Computed values

We ran G0W0 from HSE06 on Ba3PbCl8 (space group I4/mmm) and found that its minimum direct G0W0 band gap (HSE06 starting point) is 7.45 eV and its E_g^dir − E_g (HSE06+G0W0) is 0.32 eV. When LaBi2O4Br (space group P2_1/c) (start: HSE06) is calculated with G0W0 from HSE06, the minimum direct G0W0 band gap (HSE06 starting point) is 3.99 eV and the E_g^dir − E_g (HSE06+G0W0) is 0.08 eV. We ran G0W0 from HSE06 on Sr2Ge2Se5 (space group P2_1/c) and found that its minimum direct G0W0 band gap (HSE06 starting point) is 2.69 eV and its E_g^dir − E_g (HSE06+G0W0) is 0.00 eV. We ran G0W0 from HSE06 on ZnInSbTe (space group R3m) and found that its minimum direct G0W0 band gap (HSE06 starting point) is 1.30 eV and its E_g^dir − E_g (HSE06+G0W0) is 0.00 eV. When MgCl6 (space group P-1) is calculated with G0W0 from HSE06, the minimum direct G0W0 band gap (HSE06 starting point) is 6.16 eV and the E_g^dir − E_g (HSE06+G0W0) is 0.17 eV. We ran G0W0 from HSE06 on BeGeP2 (space group I-42d) and found that its minimum direct G0W0 band gap (HSE06 starting point) is 2.24 eV and its E_g^dir − E_g (HSE06+G0W0) is 0.27 eV. When Tl3PmSe3 (space group P2_1/m) is calculated with G0W0 from HSE06 (remark: 4f levels left out), the minimum direct G0W0 band gap (HSE06 starting point) is 2.41 eV and the E_g^dir − E_g (HSE06+G0W0) is 0.47 eV. When CdBe2Se3 (space group Cc) is calculated with G0W0 from HSE06, the minimum direct G0W0 band gap (HSE06 starting point) is 3.97 eV and the E_g^dir − E_g (HSE06+G0W0) is 0.00 eV. When ZnCN2 (space group I-42d) is calculated with G0W0 from HSE06, the minimum direct G0W0 band gap (HSE06 starting point) is 6.40 eV and the E_g^dir − E_g (HSE06+G0W0) is 0.36 eV. When GaV3O9 (space group C2/c) is calculated with G0W0 from HSE06, the minimum direct G0W0 band gap (HSE06 starting point) is 4.92 eV and the E_g^dir − E_g (HSE06+G0W0) is 0.02 eV. We ran G0W0 from HSE06 on BaMo3O10 (space group P2_1/c) and found that its minimum direct G0W0 band gap (HSE06 starting point) is 4.62 eV and its E_g^dir − E_g (HSE06+G0W0) is 0.03 eV. We ran G0W0 from HSE06 on Sn4S5 (space group C2/m) (start: HSE06) and found that its minimum direct G0W0 band gap (HSE06 starting point) is 1.50 eV and its E_g^dir − E_g (HSE06+G0W0) is 0.00 eV. Experimentally, In2O3 (Ia-3) has a band gap of 2.8 eV (cubic). When bixbyite In2O3 (space group Ia-3) is calculated with G0W0 from HSE06, the minimum direct G0W0 band gap (HSE06 starting point) is 3.34 eV and the E_g^dir − E_g (HSE06+G0W0) is 0.00 eV. We ran G0W0 from HSE06 on Ca4N2S (space group Pnma) (start: HSE06) and found that its minimum direct G0W0 band gap (HSE06 starting point) is 3.45 eV and its E_g^dir − E_g (HSE06+G0W0) is 0.00 eV. We ran G0W0 from HSE06 on BaHgS2 (space group Pmc2_1) and found that its minimum direct G0W0 band gap (HSE06 starting point) is 2.48 eV and its E_g^dir − E_g (HSE06+G0W0) is 0.05 eV. When Ba3PbCl4F4 (space group P4mm) is calculated with G0W0 from HSE06, the minimum direct G0W0 band gap (HSE06 starting point) is 7.14 eV and the E_g^dir − E_g (HSE06+G0W0) is 0.03 eV. When NaAgAl2Se4 (space group I-4) is calculated with G0W0 from HSE06, the minimum direct G0W0 band gap (HSE06 starting point) is 3.66 eV and the E_g^dir − E_g (HSE06+G0W0) is 0.13 eV. When YTa3O9 (space group P2_1/m) is calculated with G0W0 from HSE06, the minimum direct G0W0 band gap (HSE06 starting point) is 5.78 eV and the E_g^dir − E_g (HSE06+G0W0) is 0.14 eV. We ran G0W0 from HSE06 on GaAl2P3 (space group Cc) and found that its minimum direct G0W0 band gap (HSE06 starting point) is 3.07 eV and its E_g^dir − E_g (HSE06+G0W0) is 0.34 eV. When SnWO4 (β, P213) is measured, the optical gap is 2.91 eV (powder, microcubes). When SnWO4 (space group Pnna) is calculated with G0W0 from HSE06, the minimum direct G0W0 band gap (HSE06 starting point) is 2.80 eV and the E_g^dir − E_g (HSE06+G0W0) is 0.03 eV. We ran G0W0 from HSE06 on anti-Ruddlesden-Popper Sr4Sb2O (space group I4/mmm) and found that its minimum direct G0W0 band gap (HSE06 starting point) is 2.29 eV and its E_g^dir − E_g (HSE06+G0W0) is 0.16 eV. We ran G0W0 from HSE06 on Mg2ZnS3 (space group Cc) and found that its minimum direct G0W0 band gap (HSE06 starting point) is 5.10 eV and its E_g^dir − E_g (HSE06+G0W0) is 0.00 eV. We ran G0W0 from HSE06 on Rb2W2O7 (space group C2/c) (start: HSE06) and found that its minimum direct G0W0 band gap (HSE06 starting point) is 7.97 eV and its E_g^dir − E_g (HSE06+G0W0) is 0.07 eV. When LiBaP3O9·3H2O (space group P-1) (start: HSE06) is calculated with G0W0 from HSE06, the minimum direct G0W0 band gap (HSE06 starting point) is 9.70 eV and the E_g^dir − E_g (HSE06+G0W0) is 0.02 eV. We ran G0W0 from HSE06 on InGeSe3 (space group P-31m) and found that its minimum direct G0W0 band gap (HSE06 starting point) is 2.14 eV and its E_g^dir − E_g (HSE06+G0W0) is 0.42 eV. When GaSb (F-43m) is measured, the band gap is 0.73 eV (zincblende, 300 K). When GaSb-I is calculated with G0W0 from HSE06, the minimum direct G0W0 band gap (HSE06 starting point) is 0.95 eV and the E_g^dir − E_g (HSE06+G0W0) is 0.00 eV. We ran G0W0 from HSE06 on Y3IrO6 (space group R-3) and found that its minimum direct G0W0 band gap (HSE06 starting point) is 4.66 eV and its E_g^dir − E_g (HSE06+G0W0) is 0.00 eV. When Ba3Al3N5 (space group P-1) is calculated with G0W0 from HSE06, the minimum direct G0W0 band gap (HSE06 starting point) is 3.45 eV and the E_g^dir − E_g (HSE06+G0W0) is 0.08 eV. When Li3TbTe3 (space group R-3) is calculated with G0W0 from HSE06 (remark: 4f levels left out), the minimum direct G0W0 band gap (HSE06 starting point) is 3.74 eV and the E_g^dir − E_g (HSE06+G0W0) is 0.47 eV. We ran G0W0 from HSE06 on wurtzite-derived CdGeN2 and found that its minimum direct G0W0 band gap (HSE06 starting point) is 2.72 eV and its E_g^dir − E_g (HSE06+G0W0) is 0.00 eV. When LaBi2O4Cl (P21/c) is measured, the band gap is 2.79 eV (powder, optical absorption edge). We ran G0W0 from HSE06 on LaBi2O4Cl (space group P4/mmm) and found that its minimum direct G0W0 band gap (HSE06 starting point) is 3.24 eV and its E_g^dir − E_g (HSE06+G0W0) is 0.39 eV. We ran G0W0 from HSE06 on HoTa7O19 (space group P-6c2) (remark: 4f levels left out) and found that its minimum direct G0W0 band gap (HSE06 starting point) is 5.50 eV and its E_g^dir − E_g (HSE06+G0W0) is 0.00 eV.